First-principles data

With r2SCAN, we obtain for MgZnHg4S6 (space group Cm) (using the MgZnHg4Se6 cell parameters) a calculated smallest direct gap of 0.432 eV. Calculations on Al4PAsSb2 (space group Cm) with HSE06 yield a calculated smallest direct gap of 1.681 eV and a hole mass (harmonic mean over directions) of 0.250 m_e. With r2SCAN, we obtain for Cd4SnSe5 (space group I-4) a formation energy of -0.61 eV/atom. With mTASK, we obtain for Na2UO4 (space group Pbam) a calculated smallest direct gap of 2.448 eV. With r2SCAN, we obtain for MgHfTiO5 (space group Cmc2_1) a lattice constant a of 3.862 Å, a lattice constant b of 9.996 Å, a lattice constant c of 10.14 Å, a density of 5.611 g/cm³, a mean distance to the nearest neighbour of 1.944 Å and a shortest distance from Hf to its first shell of neighbours of 1.968 Å. Calculations on TaTi2SiC4 (space group P3m1) with HSE06 (remark: doubtful: it includes the strain energy of another functional's geometry) yield a formation energy of -0.17 eV/atom. With HSE06, we obtain for Ca2ZnNSb (space group P21/m) (-1% biaxial strain in the (100) plane) a longest distance from Sb to its first shell of neighbours of 2.568 Å and a strain normal to the (100) plane of 0.655 %. With HSE06, we obtain for SrSn2Se3 (space group Immm) (+1.2% [010] uniaxial strain) a volume of 28.9 Å³/atom. With HSE06+D3(BJ), we obtain for C2N2Se3 (space group Pnma) (remark: without LO-TO splitting) a highest zone-center phonon of 2251 cm-1. As measured, it has a highest zone-centre phonon of 2130 cm⁻¹ (powder, ATR FT-IR). Calculations on Ge2H6O2S (space group Cmcm) (-0.75% [010] uniaxial strain) with r²SCAN+D3(BJ) (remark: doubtful) yield a hole mass (harmonic mean over directions) of 1.442 m_e. Calculations on Ta2MoSi2C5 (space group P3m1) (P3m1 order with 0% unlike pairs) with rMS-RPBEl (remark: doubtful: it includes the strain energy of another functional's geometry) yield an energy relative to the P3m1 order with 43% unlike pairs of -96.75 meV/atom. With rVV10, we obtain for C12H8AgN5Te3 (space group C2) (remark: doubtful: the cell isn't fully relaxed) a formation energy of 0.12 eV/atom.